compound & symmetry & observed & theory & remark & highest optical phonon frequency at Γ [cm-1] \\
\hline
hexagonal-diamond germanium & - & highest zone-centre phonon = 299 cm⁻¹ (4-layer polytype, powder, Raman) & vdW-DF3-opt2 & without LO-TO splitting & 287 \\
YTiS & P4/nmm & - & GGA-PBEsol & without LO-TO splitting & 327 \\